{"formula": "V2O5", "sg": "P2/m", "case": "at 5 GPa", "measured": "V2O5 (Pmmn) at ambient pressure: smallest direct gap 2.3 eV (powder, diffuse reflectance)", "xc": "PBE", "calculated minimum vertical band gap [eV]": 1.753}
{"formula": "rhombohedral ordered AlAs0.5Sb0.5", "sg": "R3m", "case": "+1% biaxial strain in the (11-20) plane", "xc": "PBE", "calculated minimum vertical band gap [eV]": 0.243}
{"formula": "monoclinic Cu2PbO2", "sg": "C2/c", "case": "-2.25% biaxial strain in the (010) plane", "measured": "unstrained Cu2PbO2 (C2/c): band gap 1.7 eV (powder, optical measurement)", "xc": "PBEsol", "calculated minimum vertical band gap [eV]": 0.780}
{"formula": "zirconium nitride chloride", "case": "isolated sheet, +1.5% uniaxial strain in its plane, at right angles to a shortest lattice vector", "xc": "PBE0@PBE", "calculated minimum vertical band gap [eV]": 4.060}
{"formula": "tetragonal BaPbZr2O6", "sg": "P4/mmm", "xc": "HSE06@PBE", "calculated minimum vertical band gap [eV]": 5.001}
{"formula": "monoclinic ordered Sn0.25Si0.75O2", "sg": "C2/m", "case": "-2% uniaxial strain along [010]", "xc": "HSE06@PBE", "calculated minimum vertical band gap [eV]": 5.273}
{"formula": "ScGe2SbTe5", "sg": "P3m1", "case": "+1% biaxial strain in the (10-10) plane", "xc": "PBE0", "calculated minimum vertical band gap [eV]": 1.299}
{"formula": "rhombohedral ordered Ge0.125Si0.875C", "sg": "R3m", "case": "-0.8% biaxial strain in the (0001) plane", "xc": "PBE", "calculated minimum vertical band gap [eV]": 2.778}
{"formula": "NaLiNb2O6", "sg": "R3", "case": "+1.5% biaxial strain in the (11-20) plane", "xc": "optB88-vdW", "calculated minimum vertical band gap [eV]": 3.124}
{"formula": "BiSbTe3", "case": "isolated sheet", "xc": "PBE", "calculated minimum vertical band gap [eV]": 1.062}
{"formula": "monoclinic ordered Sc0.375Al0.625N", "sg": "Pm", "xc": "PBEsol", "calculated minimum vertical band gap [eV]": 3.417}
{"formula": "SnSiSe2F2", "sg": "Pmn21", "case": "on the lattice of SnSiS2F2", "xc": "HSE06@PBE", "calculated minimum vertical band gap [eV]": 1.674}